According to DFT (r2SCAN), MgNb₂S₄ in Pnnm has a volume of 18.1 Å³/atom.

Measurements on BaCuN (C2/c) find a volume of 20.67 Å³/atom (diffraction). At the DFT (r2SCAN) level, BaCuN in C2/c shows a volume of 20.6 Å³/atom.

According to DFT (r2SCAN), Pa₂Ni₃ZnGe₄ in P4̄m2 has a volume of 16.2 Å³/atom.

As measured, GaMo4Se8 (F-43m) has a volume of 20.26 Å³/atom (diffraction). According to DFT (r2SCAN), cubic GaMo₄Se₈ has a volume of 20.7 Å³/atom.

In experiments on VO(PO4) (Pnma), the volume is 11.87 Å³/atom (diffraction). According to r2SCAN+rVV10, αII-VO(PO₄) has a volume of 10.9 Å³/atom.

According to r2SCAN+U, La₄NiO₈ in Cmmm has a volume of 13.8 Å³/atom.

In the lab, In2Se3 (R-3m) shows a volume of 27.85 Å³/atom (diffraction). At the r2SCAN+rVV10 level, In₂Se₃ in Imm2 shows a volume of 29.0 Å³/atom.

According to DFT (r2SCAN), HoAsS in Pnma has a volume of 20.4 Å³/atom.

At the DFT (r2SCAN) level, BiPdSe in P2₁3 shows a volume of 22.9 Å³/atom.

At the r2SCAN+U level, In₂MoSbO₈ in Cmmm shows a volume of 12.2 Å³/atom.

According to DFT (r2SCAN), NiAuF in Pmn21 has a volume of 14.4 Å³/atom.

At the r2SCAN+rVV10 level, LiC₂HO₄·H₂O in P1 shows a volume of 8.8 Å³/atom.